First-principles data

r2SCAN+D3(BJ) predicts that NbSn$_{2}$PtSe$_{8}$ (niobium tin platinum selenide) (space group #10) (using the NbSn$_{2}$PtS$_{8}$ cell parameters) has a near-Fermi-level density of states (DOS, window half-width ≈ 0.4 eV) of 0.304 states/eV per atom.

r2SCAN+D3(BJ)+SOC predicts that TiSnS$_{3}$Te (space group #156) has a near-Fermi-level density of states (DOS, window half-width ≈ 0.2 eV) of 0.524 states/eV per atom.

rev-vdW-DF2 gives Ca2AuCu (space group P4/mmm) a near-Fermi-level density of states (DOS, window half-width ≈ 0.2 eV) of 0.699 states/eV per atom and an average electron speed at the Fermi level of 6.123 10⁵ m/s.

PET-OMAD-S (machine-learned potential) predicts that Ba$_{2}$HgIn intermetallic (space group #225) (remark: without LO-TO splitting) has a maximum zone-center phonon frequency (no LO-TO splitting) of 85 1/cm.

r2SCAN predicts that BaGaPO (space group P3m1) (remark: doubtful) has an electron effective mass m* of 0.30 m_0.

PBEsol gives Hf$_{3}$Rh$_{6}$ZnGa$_{2}$ intermetallic (space group #71) a cell volume per atom of 15.0 Å^3/atom.

PBEsol gives ordered CaAs$_{0.5}$P$_{3.5}$ (space group #1) (remark: doubtful) a one-third of the trace of the high-frequency dielectric tensor of 9.936 and a zero-frequency electronic refractive index (directional average) of 3.152.

r2SCAN gives HfSiO4 (space group I-4m2) a cell volume per atom of 11.2 Å^3/atom. Experiment gives HfSiO4 (I41/amd) a volume of 10.73 Å³/atom (diffraction).

optB86b-vdW gives Hf$_{2}$TiSe$_{4}$Te$_{2}$ (space group #12) a near-Fermi-level density of states (DOS, window half-width ≈ 0.2 eV) of 0.276 states/eV per atom.

PBEsol gives KLi$_{2}$P (potassium lithium phosphide) (space group #160) a computed E$_{g}$^dir of 0.440 eV.

WC predicts that GeSiC2 (space group R3m) (at 5 GPa) has a computed E$_{g}$^dir of 1.976 eV.

PBEsol predicts that TiRu$_{2}$CN$_{2}$ (space group #164) has a near-Fermi-level density of states (DOS, window half-width ≈ 0.2 eV) of 0.661 states/eV per atom, a polycrystalline shear modulus in the Voigt-Reuss-Hill approximation of 96.90 GPa, an E$_{Hill}$ of 262.1 GPa, an elastic stiffness coefficient c$_{11}$ of 436.0 GPa, an elastic stiffness coefficient c$_{12}$ of 289.5 GPa and an elastic stiffness coefficient c$_{13}$ of 227.5 GPa.

DD-RSH-CAM gives wurtzite ZnTe (space group P63mc) (+4.5% uniaxial strain along [0001], other dimensions held) a computed energy gap of 2.06 eV. In experiments on ZnTe (P63mc), the band gap is 2.3 eV (nanostructure, micro-photoluminescence of single nanowires at room temperature).

r2SCAN-L predicts that La2Ni3Ge (space group P-6m2) has a ΔE$_{f}$ of -0.54 eV atom⁻¹.

SCAN+rVV10 predicts that PdRh$_{2}$ intermetallic (space group #71) has a cell volume per atom of 13.8 Å^3/atom.

SG4 predicts that potassium germyl (space group #11) has a ΔE$_{f}$ of -0.09 eV atom⁻¹.

PET-MAD-S 1.6 (machine-learned potential) predicts that Al$_{5}$P$_{3}$BiSb (space group #160) (applied [1$\bar{1}$00]–[0001] shear of +1.8%) (remark: without LO-TO splitting) has a maximum zone-center phonon frequency (no LO-TO splitting) of 449 1/cm.

PET-OMAD-S (machine-learned potential) predicts that Ga$_{3}$Al$_{2}$AsN$_{2}$P$_{2}$ (space group #8) has an incompressibility of 104 GPa.

HSE06 predicts that titanium monosilicide (space group #123) (using the TiAl cell parameters) (remark: doubtful) has an average electron speed at the Fermi level of 4.792 10⁵ m/s.

r2SCAN+SOC predicts that Ta$_{2}$W$_{3}$Ru$_{2}$ intermetallic (space group #166) has a near-Fermi-level density of states (DOS, window half-width ≈ 0.2 eV) of 0.760 states/eV per atom.

PET-OMAD-S (machine-learned potential) gives ordered AlP$_{0.4}$As$_{0.6}$ (space group #119) a ΔE$_{f}$ of -0.48 eV atom⁻¹.

rVV10 gives TaTi3S4Se4 (space group P3m1) (remark: without LO-TO splitting) a maximum zone-center phonon frequency (no LO-TO splitting) of 355 1/cm.

LDA (VWN) predicts that Ba$_{4}$Po$_{3}$Te (space group #221) has a harmonic mean of the directional hole effective masses of 0.307 m_0.

r2SCAN+D3(BJ) predicts that PtNO2F6 (space group Cmmm) (at 3 GPa) has a magnetization M of 0.10 μB per atom.

HSE03 predicts that Mn$_{2}$FeGe (manganese iron germanide) (space group #216) (remark: doubtful) has a lowest ω$_{opt}$(Γ) (< 0 if imaginary) of 138.1 1/cm.

CHGNet 0.3.0 (machine-learned potential) predicts that CrB-type yttrium monosilicide (under uniaxial strain of -4.5% in the [010] direction) has an E$_{strain}$ of 9.615 meV per atom and a uniaxial stress σ (positive in tension) of -3.563 GPa.

r2SCAN gives SnAs3 (space group Pmm2) (remark: without LO-TO splitting) a maximum zone-center phonon frequency (no LO-TO splitting) of 228 1/cm.

PBEsol predicts that Ba$_{2}$TcH$_{7}$ (barium technetium hydride) (space group #8) (applied [001]–[010] shear of +6.75%) (remark: doubtful: the cell may not be fully relaxed) has a lowest ω$_{opt}$(Γ) (< 0 if imaginary) of 60.75 1/cm.

vdW-DF3-opt2 gives Ti$_{2}$Sn intermetallic (space group #194) a ΔE$_{f}$ of -0.35 eV atom⁻¹.

HSEsol gives CaAlSiN3 (space group P21) an electron effective mass m* of 0.99 m_0.

RPA@r2SCAN gives Al4CN2O (space group I-42m) a ΔE$_{f}$ of -1.53 eV atom⁻¹.

PBEsol gives ilmenite-type zinc metastannate (+3% equibiaxial strain in (0001)) a computed energy gap of 1.10 eV. In the lab, unstrained ZnSnO3 (R-3) shows a band gap of 3.7 eV (powder, optical absorption).